Calculated properties

According to DFT (PBEsol), a neutral Al-on-Ga antisite in In2GaAlSb4 in P-4m2 (32-atom cell, from the pure elements) has a formation enthalpy of 0.0 eV.
According to WC, a neutral silver monovacancy (V<sub>Ag</sub>) in tetragonal Ag<sub>2</sub>MgBa<sub>3</sub> in P4/mmm, #123 (24-atom cell, from the pure elements) (remark: doubtful: it includes the strain energy of another functional's geometry) has a formation enthalpy of 1.0 eV.
At the r2SCAN meta-GGA level, tetragonal ZnPt<sub>5</sub>Rh<sub>4</sub>(110) in P4/mmm, #123 (3.9 Å film) shows a DOS within ~0.2 eV of E<sub>F</sub> of 1.568 states/eV per atom.
At the r2SCAN+SOC level, Sc2Si3Ge3 in C2/m (remark: doubtful: it includes the strain energy of another functional's geometry) shows a heat of formation of -0.4 eV atom⁻¹.
At the HSE12s level, orthorhombic Pt<sub>2</sub>Ir<sub>4</sub>Mo<sub>5</sub>W in Pmm2, #25 shows a DOS within ~0.4 eV of E<sub>F</sub> of 0.517 states/eV per atom.
At the PBEsol+DMFT level, tetragonal AlNi<sub>5</sub>Se<sub>2</sub> in I4/mmm, #139 shows a largest long-lived d-shell local moment in the paramagnetic state of 0.090 μ_B, a largest unscreened (instantaneous) d-shell local moment of 1.021 μ_B and an effective mass enhancement of 1.390.
According to DFT (PBEsol), lead at the sodium position (Pb<sub>Na</sub>) in orthorhombic AgNa<sub>2</sub>P in Cmcm, #63 (1 in 16) has a substitution energy of 1.3 eV.
According to AM05, the (101) surface of Ta5Rh4Pt in P4/mmm (11.2 Å film) has a DOS within ~0.2 eV of E<sub>F</sub> of 0.784 states/eV per atom.
At the r2SCAN meta-GGA level, trigonal Ga<sub>2</sub>In<sub>2</sub>AsSb<sub>3</sub>(11-20) in P3m1, #156 (11.0 Å film) shows an average nearest-neighbor distance of 2.639 Å, a slab thickness between the outermost nuclei of 9.836 Å and a closest atom–atom distance of 2.436 Å.
At the HSE06 hybrid DFT level, trigonal Cd<sub>2</sub>KCsP<sub>2</sub> in P-3m1, #164 shows a theoretical electronic band gap of 1.0 eV.
At the DFT (PBEsol) level, a neutral ruthenium antisite on the titanium site (Ru<sub>Ti</sub>) in cubic RuMoTaTi in F-43m, #216 (32-atom cell) shows a DOS within ~0.4 eV of E<sub>F</sub> of 0.603 states/eV per atom.
According to HSE06 hybrid DFT, the (10-10) surface of Ba5Ca in P-62m (19.1 Å film) (remark: doubtful: the cells may differ in a second way, such as a distortion that only some of them made, so their differences needn't come from the stated change) has a DOS within ~0.2 eV of E<sub>F</sub> of 1.294 states/eV per atom.
According to HSE12s, the (001) surface of PbPo in Fm-3m (9.9 Å film) has an ionization potential of 4.7 eV.
At the r2SCAN meta-GGA level, Nb6TeS in Pm-3 shows a DOS within ~0.4 eV of E<sub>F</sub> of 0.528 states/eV per atom, a Hill-averaged shear modulus G<sub>H</sub> of 82.53 GPa, a Hill-averaged Young's modulus of 213.3 GPa, a ν<sub>H</sub> of 0.292, a polycrystalline longitudinal sound velocity of 5.713 km/s and a transverse sound velocity v<sub>t</sub> of the polycrystalline aggregate of 3.094 km/s.
According to r2SCAN meta-GGA, a neutral phosphorus antisite on the germanium site (P<sub>Ge</sub>) in tetragonal Cu<sub>2</sub>Zr<sub>2</sub>GeSiP<sub>2</sub> in P-4m2, #115 (32-atom cell) has an average displacement of first-nearest-neighbor atoms away from the defect site of -0.025 Å and a maximum host-atom displacement of 0.043 Å.
According to r2SCAN+SOC, monoclinic PdBaO<sub>3</sub>(100) in C2/m, #12 (9.7 Å film) has a theoretical direct band gap of 2.092 eV.
According to HSE06 hybrid DFT, orthorhombic MoZrO<sub>4</sub>(100) in Cmmm, #65 (10.0 Å film) has a net spin moment of 0.3 μB/atom.
According to r2SCAN meta-GGA, orthorhombic AlIn<sub>4</sub>PSb<sub>4</sub>(100) in Imm2, #44 (8.9 Å film) has a theoretical direct band gap of 1.165 eV.
According to HSE06 hybrid DFT, hexagonal Cu<sub>3</sub>Ni<sub>2</sub>Mg in P6/mmm, #191 has a DOS within ~0.4 eV of E<sub>F</sub> of 0.317 states/eV per atom.
According to PBEsol+D3(BJ), tin at the arsenic position (Sn<sub>As</sub>) in tetragonal GaAs in P4<sub>2</sub>/mnm, #136 (1 in 16) (remark: doubtful: it includes the strain energy of another functional's geometry) has a substitution energy of 1.4 eV.
At the rVV10 level, titanium at the zirconium position (Ti<sub>Zr</sub>) in monoclinic ZrTl<sub>2</sub>S<sub>3</sub> in P2<sub>1</sub>/m, #11 (1 in 4) shows a theoretical largest energy gap near the Fermi level of 0.620 eV and a theoretical electronic gap between occupied and empty levels of 0.620 eV.
At the HSE06 hybrid DFT level, scheelite WSrO<sub>4</sub> in I4<sub>1</sub>/a, #88 shows a theoretical electronic band gap of 6.2 eV.
As measured, BaSb2O6 (P-31m) has a volume of 15.59 Å³/atom (294 K, diffraction). At the DFT-LDA level, trigonal BaSb<sub>2</sub>O<sub>6</sub> in P-31m, #162 shows a V/N of 15 A^3/atom.
At the HSE06 hybrid DFT level, aluminum at the zinc position (Al<sub>Zn</sub>) (site 3 of 3) in tetragonal Zn<sub>11</sub>Ca in I4<sub>1</sub>/amd, #141 (1 in 22) shows a substitution energy of 0.2 eV.
According to PBEsol+DMFT, tetragonal Rh<sub>5</sub>FeMg<sub>4</sub> in P4/mmm, #123 has a largest long-lived d-shell local moment in the paramagnetic state of 2.863 μ_B and a largest unscreened (instantaneous) d-shell local moment of 3.010 μ_B.
According to rVV10, a freestanding sheet of monoclinic Mo<sub>2</sub>SSe<sub>2</sub>Te in Cm, #8 (2 layers) (remark: doubtful) has an ionization potential of 5.3 eV.
According to r2SCAN meta-GGA, a neutral H interstitial in Hf3P in Cmcm (24-atom cell, Hf-rich) has a formation enthalpy of -0.5 eV.
According to AM05, Mg2C in Fm-3m has a theoretical largest energy gap near the Fermi level of 0.638 eV and a theoretical electronic gap between occupied and empty levels of 0.638 eV.
At the r2SCAN+SOC level, rhombohedral Mo<sub>3</sub>W<sub>5</sub> in R32, #155 (remark: doubtful: it includes the strain energy of another functional's geometry) shows a heat of formation of 0.1 eV atom⁻¹.
According to HISS, monoclinic PbO<sub>2</sub>(001) in C2/m, #12 (8.4 Å film) has an ionization potential of 9.1 eV.
According to PET-OMAD-S (machine-learned potential), a neutral palladium antisite on the tungsten site (Pd<sub>W</sub>) in tetragonal Pd<sub>9</sub>WMg<sub>2</sub> in P4/mmm, #123 (48-atom cell, from the pure elements) has a formation enthalpy of 0.3 eV.
At the r2SCAN-L level, Ni substituting for Co in CoWP2 in P63/mmc (1 in 8) shows a DOS within ~0.4 eV of E<sub>F</sub> of 0.393 states/eV per atom.